Simulation summary

With DFT (PBE), we obtain for the (010) surface plane of V2MgO6 (No. 12) (6.9-Å-thick slab) a valence band maximum below the vacuum level of 7.53 eV.
With HSE06 hybrid DFT, we obtain for rhombohedral Al4C3 a calculated widest DOS gap near the Fermi level EF of 2.172 eV and a calculated energy gap between occupied and unoccupied states of 2.172 eV. Experimentally, Al4C3 (R-3m) has a band gap of 2.3 eV (single crystal, optical absorption).
With DFT-LDA, we obtain for the (110) surface plane of Al2NiRh (No. 123) (10.4-Å-thick slab) (remark: doubtful: it includes the strain energy of another functional's geometry) a specific surface energy of 1.94 J m-2.
With MACE-MPA-0 (machine-learned potential), we obtain for the (101) surface plane of InKTe2 (No. 140) (5.5-Å-thick slab) a specific surface energy of 0.15 J m-2.
With PET-OMAD-S (machine-learned potential), we obtain for Zr2HfCN2 (No. 44) a volume of 12.0 A^3/atom.
With MACE-MPA-0 (machine-learned potential), we obtain for Al2CuNi (No. 123) (remark: without LO-TO splitting) an ω_max(Γ) of 328 cm⁻¹.
With r2SCAN meta-GGA, we obtain for the (001) surface of NiWO4 (P2/c) (7.4 Å film) a magnetic moment of 0.33 Bohr magnetons per atom.
Calculations on AuCuSn8 (C222) with DFT (PBEsol) (remark: doubtful) yield a density of states N(E) averaged over approximately EF ± 0.2 eV of 0.458 states/eV per atom.
Calculations on a neutral interstitial B atom (B_i) in NbYBe2Si2 (No. 164) (24-atom supercell, +2% in-plane biaxial strain, (0001)-oriented in the ordered crystal's frame, pure-element reservoirs) with DFT (PBEsol) yield a formation energy E_f of 1.28 eV.
Calculations on AlGa2In2P2As3 (No. 8) with DFT-LDA yield a reciprocal of the direction-averaged inverse hole effective mass of 0.111 m₀.
Calculations on a substitutional Sb impurity at the Zr site (Sb_Zr) in ZrHfO4 (No. 12) (25% Sb doping) with DFT (PBE) yield a unit-cell parameter a of 11.49 Å, a lattice parameter b of 4.036 Å, a lattice parameter c of 8.073 Å, an average distance from the dopant site to its 6 nearest neighbors of 2.145 Å and a relative change in volume per atom of 1.017 %.
Calculations on the (010) surface plane of GeSn2N4 (No. 11) (8.3-Å-thick slab) with DFT (PBEsol) yield a specific surface energy of 1.69 J m-2.
Calculations on Si6GeC5 (No. 6) with r2SCAN meta-GGA (remark: doubtful: it includes the strain energy of another functional's geometry) yield a mixing enthalpy with respect to Pm SiGe and Pm SiC of -52.66 meV atom⁻¹.
Calculations on Cu4OS (No. 215) with LAK yield an average electron effective mass of 0.22 m₀.
Calculations on a substitutional Au impurity at the Mg site (Au_Mg) in B1 MgO (6.25% Au doping) with DFT (PBEsol) yield a unit-cell parameter a of 4.259 Å, an average distance from the dopant site to its 6 nearest neighbors of 2.264 Å and a relative change in volume per atom of 3.552 %.
Calculations on PdTeSe (P3m1) with DFT (PBEsol) yield a density of states N(E) averaged over approximately EF ± 0.4 eV of 0.425 states/eV per atom.
With DFT (PBEsol), we obtain for AlTaO4 (C2/m) a closest atom–atom distance of 1.813 Å.
With DFT (PBE), we obtain for a neutral Ta vacancy (site 2 of 4) in Ta5NbN6 (P-6) (36-atom cell, from the pure elements) (remark: doubtful: it includes the strain energy of another functional's geometry) a formation energy E_f of 3.79 eV.
With DFT (PBEsol), we obtain for a substitutional Bi impurity at the Te site (Bi_Te) in ZnCd2MgTe4 (No. 82) (12.5% Bi doping) a calculated widest DOS gap near the Fermi level EF of 0.615 eV and a calculated energy gap between occupied and unoccupied states of 0.000 eV.
Calculations on B9GeAl2Sb12 (No. 8) (close dopant pair) with PBE+D3(BJ) (remark: doubtful: the cells may differ in a second way, such as a distortion that only some of them made, so their differences needn't come from the stated change) yield a density of states N(E) averaged over approximately EF ± 0.4 eV of 0.162 states/eV per atom.
Calculations on Pb4TeSe3 (Pm-3m) with HSE06 hybrid DFT yield a calculated widest DOS gap near the Fermi level EF of 0.550 eV and a calculated energy gap between occupied and unoccupied states of 0.550 eV.
Calculations on SnO (No. 31) with rVV10 yield a calculated energy band gap of 1.30 eV. Measurements on SnO (P4/nmm) find a band gap of 0.7 eV.
With AM05, we obtain for Pt4Ni2Si3 (No. 38) (remark: doubtful: the cell and its end members may not have kept one structure) a mixing enthalpy with respect to P-62m Pt2Si and P-62m Ni2Si of 56.23 meV atom⁻¹.
Calculations on LiBiO3 (R-3c) with MACE-MPA-0+D3(BJ) (machine-learned potential) yield a ΔEf of -1.43 eV per atom.
Calculations on the (100) surface of Bi2O2Se (I4/mmm) (3.9 Å film) with HSE06 hybrid DFT yield a calculated energy band gap of 2.27 eV.
Calculations on the (110) surface plane of zinc-blende HfC (No. 216) (7.1-Å-thick slab) with DFT (PBE) yield a specific surface energy of 1.96 J m-2. Experimentally, HfC (phase not stated) has a mean surface energy of 1.825 J/m² (1773 K, multiphase equilibrium).
Calculations on the (100) surface plane of Co2La2O3Se2 (No. 139) (4.0-Å-thick slab) with r2SCAN meta-GGA (remark: not the ground state) yield a calculated energy band gap of 0.00 eV. In the lab, bulk Co2La2O3Se2 (I4/mmm) shows an optical gap of 1.4 eV (powder, absorption onset).
Calculations on scheelite-type HfGeO4 with DFT (PBE) yield a unit-cell parameter a of 4.888 Å, a lattice parameter c of 10.59 Å, a density ρ of 8.269 g cm⁻³, an average nearest-neighbour interatomic distance of 1.851 Å and a closest atom–atom distance of 1.795 Å. Experiment gives HfGeO4 (I41/a) a = 4.849 Å (scheelite, X-ray diffraction).
Calculations on a substitutional Hg impurity at the Al site (Hg_Al) (4-fold site) in Al2MgO4 (No. 160) (sublattice concentration 1/8) with DFT-LDA (remark: doubtful: it includes the strain energy of another functional's geometry) yield a substitution energy of 8.11 eV.
Calculations on a (10-11) surface slab of In (thickness ≈ 12 Å, Sn substituted for the outermost In) with PBE+rVV10L yield an electron work function of 4.18 eV.
With SevenNet-0 (machine-learned potential), we obtain for NiPtGeSi (No. 31) a lowest optical phonon frequency at Γ (imaginary shown as negative) of 51.99 cm⁻¹.
With PET-OMat-S (machine-learned potential), we obtain for a neutral vacant Ni site (Va_Ni) in L10 PtNi (No. 123) (32-atom host supercell, Pt-rich regime) a formation energy E_f of 0.91 eV.